formula & space group & case & theory & remark & result & lab value \\
\hline
TaNbAsP & Imm2 & - & GGA-PBE & doubtful: the average over energy may be far from the value at the Fermi level itself, and can even change the other way & electronic density of states near the Fermi level (within about 0.2 eV) 0.170 states/eV per atom & - \\
cubic perovskite KCdF3 & - & - & HSEsol & - & calculated bandgap 4.94 eV & - \\
bismuth iron aluminum oxide BiFe2AlO6 & R3 & - & r²SCAN & - & calculated lowest direct bandgap 1.400 eV & - \\
ordered W0.5Mo0.5N & C2/m & - & MACE-MPA-0 (machine-learned potential) & - & bulk modulus 445 GPa & - \\
NaBS2 & P2_1/c & +1.5% biaxial strain in the (001) plane & GGA-PBEsol & - & V/N 25.2 Å3/atom & unstrained NaBS2 (R-3c): volume = 20.65 Å³/atom (diffraction) \\
calcium hafnium nickel silicide CaHfNi4Si4 & C2/m & - & PET-OMat-S (machine-learned potential) & - & bulk modulus 141 GPa & - \\
gallium arsenide GaAs & - & - & r2SCAN+D4 & - & V/N 22.5 Å3/atom & volume = 22.59 Å³/atom (diffraction) \\
Ti4H5 & P-42m & - & PET-OMat-S (machine-learned potential) & - & V/N 9.1 Å3/atom & - \\